Calculated properties

Compound; Space group; Case; Theory; Remark; Result; observed
CaCo2Sn2; I4/mmm; -; WC; -; density of states within about 0.2 eV of the Fermi level 0.668 states/eV per atom; -
La2ZrRh4Sb3; P-4m2; neutral La vacancy, vs. pure elements, 30 atoms/cell; HSE06; doubtful: it includes the strain energy of another functional's geometry; formation energy 4.19 eV; -
TaMoS2Se2; P2/m; two-dimensional crystal, 2-layer-thick film; r²SCAN+D3(BJ); -; density of states within about 0.2 eV of the Fermi level 0.482 states/eV per atom; -
wolframite-type GaTaO4; -; substitutional Ag impurity at the Ta site, 1 out of 8; HISS; -; "calculated widest gap near the Fermi level 3.326 eV; calculated gap between filled and empty levels 2.670 eV"; undoped GaTaO4 (P2/c): band gap 4.61 eV (powder, diffuse reflectance)
michenerite (PdBiTe); -; -; PBEsol; -; density of states within about 0.4 eV of the Fermi level 0.443 states/eV per atom; -
K3InBr4; I4/mmm; -; r2SCAN; -; "hole mass (harmonic mean over directions) 0.428 m_e; shear modulus (Hill average) 7.69 GPa; Young's modulus (Hill average) 20.03 GPa; elastic constant C11 39.67 GPa; elastic constant C12 5.42 GPa; elastic constant C13 5.61 GPa"; -
HfS3; P21/m; substitutional Ge impurity at the S site (site 3 of 3), 1 out of 24; DD-RSH-CAM; -; "calculated gap between filled and empty levels 0.896 eV; net spin moment of the cell 2 μB; largest spin moment on one atom 0.584 μB"; -
La2NiAu2; C2/m; -; HSE06; -; calculated band gap 0.00 eV; -
ZrFeSb; P63mc; (11-20) surface, 8.6 Å film; PBEsol; doubtful; "mean distance to the nearest neighbour 2.562 Å; distance between the film's outermost nuclei 6.818 Å; shortest distance between two atoms 2.492 Å"; -
(001)-oriented Tl2ReCl2Br4 surface; C2/m; d_slab = 17.7 Å; HLE16; not the ground state; ionization energy 7.85 eV; -
Hf2ZrSnO8; P-42m; -; GW (G0W0@r²SCAN); -; calculated band gap 5.75 eV; -
(010)-oriented Rb2Se5 surface; C2/m; d_slab = 21.2 Å; HSE06; -; surface energy 0.21 J/m²; -
K2Pt; Fm-3m; substitutional Sr impurity at the K site, 1 out of 16; r²SCAN+D3(BJ)+SOC; -; "calculated widest gap near the Fermi level 0.952 eV; calculated gap between filled and empty levels 0.000 eV"; -
RbMgRhCl6; P312; -; PBEsol; -; volume 27.6 Å³ per atom; -
(100)-oriented MnFe2Ni3 surface; C2/m; d_slab = 14.9 Å; r²SCAN+rVV10; -; work function 4.17 eV; -
(001)-oriented CaNiGa2 surface; Cmcm; d_slab = 6.9 Å; PBEsol; doubtful; density of states within about 0.2 eV of the Fermi level 0.511 states/eV per atom; -
AgCuS6; C2/m; two-dimensional crystal, number of layers: 1; rVV10; doubtful: the cell's symmetry or starting geometry may have kept it from a lower structure; cleavage energy 0.40 J/m²; -
(110)-oriented WVO4 surface; I41md; d_slab = 9.4 Å; r²SCAN+D3(BJ); -; surface energy 1.44 J/m²; -
(110)-oriented MgZr3Ti2 surface; P4/mmm; d_slab = 4.3 Å; EAM (force field); -; surface energy 1.47 J/m²; -
MAX-phase Mo2GaC; -; substitutional Ge impurity at the Ga site, 1 out of 8; MS0; -; density of states within about 0.4 eV of the Fermi level 0.544 states/eV per atom; -
CdSiP2 chalcopyrite; -; substitutional Zn impurity at the Cd site, 10% Zn doping; LDA; -; "calculated widest gap near the Fermi level 1.250 eV; calculated gap between filled and empty levels 1.250 eV"; undoped CdSiP2 (I-42d): band gap 2.1 eV (single crystal)
InAuNiSn; P3m1; neutral native Sn interstitial, vs. pure elements, 36 atoms/cell; PBEsol; -; formation energy 0.97 eV; -
Al2PAs; Pmn21; (100) surface, 3.9 Å film; MS1; -; calculated smallest direct gap 2.551 eV; -
Cu2SnBr6; R-3; two-dimensional crystal, 3-layer-thick film; HSE06+D3; -; ionization energy 6.76 eV; -
Sc6CoAg2; Amm2; substitutional Zr impurity at the Sc site (site 2 of 4), 1 out of 18; PBEsol; -; substitution energy -0.08 eV; -
AsSe; Fm-3m; -; HISS; -; density of states within about 0.4 eV of the Fermi level 0.467 states/eV per atom; -
Li7NbO6; R3; -; r2SCAN; -; "lattice constant a 5.510 Å; lattice constant c 14.56 Å"; -
Nb5Te; Cmmm; neutral Nb vacancy (site 3 of 3), 24-atom supercell, Nb-rich conditions; HSE06; doubtful: it includes the strain energy of another functional's geometry; formation energy 3.27 eV; -
RbScS2; R-3m; (11-20) surface, 7.6 Å film; r2SCAN; -; surface energy 0.50 J/m²; -
Zr2TiC2; C2/m; (010) surface, 9.3 Å film; HSE12s; doubtful: it includes the strain energy of another functional's geometry; surface energy 1.72 J/m²; -
Ga3Al3P4As2; Cm; neutral Al vacancy (next to 4 P), supercell of 36 atoms; PBEsol; doubtful; "net spin moment of the cell 0.257 μB; largest spin moment on one atom 0.050 μB"; -
CaAg2GeS4; I222; -; r2SCAN; -; calculated band gap 0.67 eV; -